| crystal | symmetry | case | experiment | method | remark | highest optical phonon frequency at Γ [cm^-1] |
|---|---|---|---|---|---|---|
| TiWO5 | I4mm | - | - | PET-OMat-S+D3(BJ) (machine-learned potential) | without LO-TO splitting | 991 |
| InAlSb2 | R3m | +1.5% biaxial strain parallel to (0001), zero out-of-plane strain | - | MACE-MPA-0 (machine-learned potential) | without LO-TO splitting | 280 |
| Sc2GeSnO7 | Cm | - | - | rigid-ion Morse (force field) | doubtful: it relaxed to a cell whose proportions differ from the given one's by over 8%; without LO-TO splitting | 970 |
| Sc3BSn | Pm-3m | - | - | DFT-PBEsol | without LO-TO splitting | 494 |
| rhombohedral SbI3 | - | +0.5% (0001) biaxial strain | unstrained SbI3 (R-3): highest zone-centre phonon = 177 cm⁻¹ (powder, Au mode, dispersed in Nujol, infrared absorption) | PBE+D3(BJ) | without LO-TO splitting | 163 |
| rock-salt ZnO | - | uniaxial strain ∥ [110]: +2%, transverse dimensions constant | unstrained ZnO (P63mc): highest zone-centre phonon = 551.7 cm⁻¹ (single crystal, 10 K, inelastic neutron scattering) | SevenNet-l3i5+D3(BJ) (machine-learned potential) | without LO-TO splitting | 224 |
| AgSbSeTe | P3m1 | - | - | DFT-PBE | without LO-TO splitting | 146 |
| CoAgAl2 | P4/mmm | -3% (001) biaxial strain | - | PET-OMat-S (machine-learned potential) | without LO-TO splitting | 305 |
| cubic ZrN | - | - | - | SevenNet-0 (machine-learned potential) | without LO-TO splitting | 334 |
| NbSe2 | - | free-standing 2D crystal | - | DFT-PBEsol | without LO-TO splitting | 295 |
| CsCl-type CsAu | - | - | - | DFT (LDA) | without LO-TO splitting | 68 |
| PdAu | Pm-3m | at the lattice parameters of PdCu | - | DFT-PBE | without LO-TO splitting | 260 |
| ω-Ti | - | +0.8% (11-20) biaxial strain | - | EAM (force field) | without LO-TO splitting | 287 |
| TiMo3 | Pm-3n | - | - | MACE-MPA-0 (machine-learned potential) | without LO-TO splitting | 205 |
| PbFCl-type SrFCl | - | - | - | DFT-PBEsol | without LO-TO splitting | 311 |
| InOF | Fddd | sheared by +4.5% between the [100] and [010] axes | - | DFT-PBEsol | without LO-TO splitting | 607 |